tetragonal Cu3 Ir1 Sc4 (space group P4/mmm) | r²SCAN+rVV10 | formation energy -0.49 eV/atom
cubic Cr1 Ir3 (space group Pm3̄m) | BEEF-vdW | elastic constant C12 190.2 GPa | elastic constant C44 252.7 GPa | largest spin moment on one atom 1.869 μB | Poisson's ratio (Hill average) 0.214 | longitudinal speed of sound in a polycrystal 5.537 km/s | transverse speed of sound in a polycrystal 3.341 km/s
cubic C12 O12 Ru4 S4 (space group I4̄3m) | rVV10 (remark: without LO-TO splitting) | highest zone-center phonon frequency 2065 cm-1
trigonal O6 Pd2 Sr1 (space group P3̄1m) | TM | formation energy -0.90 eV/atom
NbCu7 (space group Fm-3m), +0.8% biaxial strain in the (001) plane | PBEsol | mean in-plane stress, positive in tension 1.068 GPa
tetragonal Au4 In2 Mg1 (space group I4/mmm) | N12 | density of states within about 0.2 eV of the Fermi level 0.282 states/eV per atom
Al2H2FBr3 (space group P3m1) | rev-vdW-DF2 | computed band gap 1.19 eV
tetragonal Ge1 Pt2 Si1 Sr1 (space group I4mm) | HSE06 | density of states within about 0.2 eV of the Fermi level 0.412 states/eV per atom
Hg2Zn5S7 (space group R3m) | HISS | volume 21.2 Å³/atom
trigonal Al1 Ga7 Se6 Te2 (space group P3m1) | PET-MAD-S 1.6+D3(BJ) (machine-learned potential) | volume 25.8 Å³/atom
tetragonal Co1 Fe4 Pt3 (space group P4/mmm) | AM05 | density of states within about 0.2 eV of the Fermi level 0.814 states/eV per atom | spin polarisation near the Fermi level -53.37 % | largest spin moment on one atom 2.876 μB
monoclinic S1 Se1 Sn6 Te4 (space group Cm) | HISS+SOC | computed band gap 0.31 eV
cubic Hf4 Mn1 Ta4 Ti7 (space group P4̄3m) | SevenNet-l3i5 (machine-learned potential) | lowest optical phonon at the zone centre (negative if imaginary) 41.96 cm⁻¹
tetragonal Cr1 Mn1 Pt6 (space group P4/mmm), (110) in-plane biaxial strain of +1% | PBEsol | volume 14.6 Å³/atom
Zr3NbO8 (space group Pmm2) | LDA | density of states within about 0.4 eV of the Fermi level 0.338 states/eV per atom
orthorhombic Ag1 Hf1 La1 N1 (space group Cmcm) | SevenNet-l3i5 (machine-learned potential) (remark: without LO-TO splitting) | highest zone-center phonon frequency 425 cm-1
tetragonal Al1 Au2 B1 O4 (space group I4̄) | vdW-DF2 | density of states within about 0.2 eV of the Fermi level 0.526 states/eV per atom
tetragonal Al4 Ba1 (space group I4/mmm), (001) in-plane biaxial strain of -1.5% | r2SCAN | density of states within about 0.2 eV of the Fermi level 0.234 states/eV per atom | energy relative to the unstrained cell 3.429 meV/atom | mean in-plane stress, positive in tension -1.617 GPa
MnFe4Pt3Pd4 (space group Pmmm) | HSE06 (remark: not the ground state) | computed band gap 0.00 eV
trigonal Co8 In1 Zr3 (space group P3m1), FM | PBEsol | density of states within about 0.4 eV of the Fermi level 1.264 states/eV per atom | spin polarisation near the Fermi level -23.58 % | largest spin moment on one atom 0.763 μB
Rb3OsS4 (space group I4/mmm) | HSE06 (remark: doubtful: it includes the strain energy of another functional's geometry) | formation energy -0.53 eV/atom
monoclinic Cr1 Mo3 V8 (space group C2/m), (100) in-plane biaxial strain of +1.5% | HSE06 | computed band gap 0.00 eV
IrN2 (space group P21/c), -1% uniaxial strain along [010] | r2SCAN | hole mass (harmonic mean over directions) 0.392 m_e | energy relative to the unstrained cell 2.546 meV/atom | uniaxial stress, positive in tension -8.578 GPa
monoclinic Ga2 In2 P3 Sb1 (space group Cm), (010) in-plane biaxial strain of -1.5% | GFN1-xTB (tight binding) | volume 24.8 Å³/atom
BaSiP2O8 (space group C2/m), -0.8% biaxial strain in the (001) plane | r2SCAN | energy relative to the unstrained cell 1.693 meV/atom | mean in-plane stress, positive in tension -2.280 GPa
tetragonal Al2 O4 Zn1 (space group P4̄2m) | PBEsol | density 3.717 g/cm³ | mean distance to the nearest neighbour 1.809 Å | lattice constant a 4.254 Å | lattice constant c 4.526 Å | mean distance from the Zn site to its 4 nearest neighbours 1.972 Å; vs experimental value: Al2 O4 Zn1 (gahnite, cubic spinel, Fd-3m): density 4.6 g/cm³ (mineral, specific gravity)
Ag2CuAl2 (space group I4/mmm) | LDA | density of states within about 0.2 eV of the Fermi level 0.286 states/eV per atom
orthorhombic Ge1 Pb1 Se4 Sr1 (space group Ama2) | r2SCAN | median energy of the optical transitions 4.625 eV
L12 PdCu₃, uniaxial strain ε = -3% along [111] | PBEsol | volume 12.1 Å³/atom; vs experimental value: unstrained PdCu3 (Pm-3m): volume 12.56 Å³/atom (diffraction)
ZrI2 (space group R-3) | OFR2 | density of states within about 0.4 eV of the Fermi level 0.688 states/eV per atom
La2DyAg (space group I4/mmm) | PET-OMat-S (machine-learned potential) | volume 30.8 Å³/atom
monoclinic In3 Ru7 (space group C2/m) | r2SCAN | density of states within about 0.2 eV of the Fermi level 0.923 states/eV per atom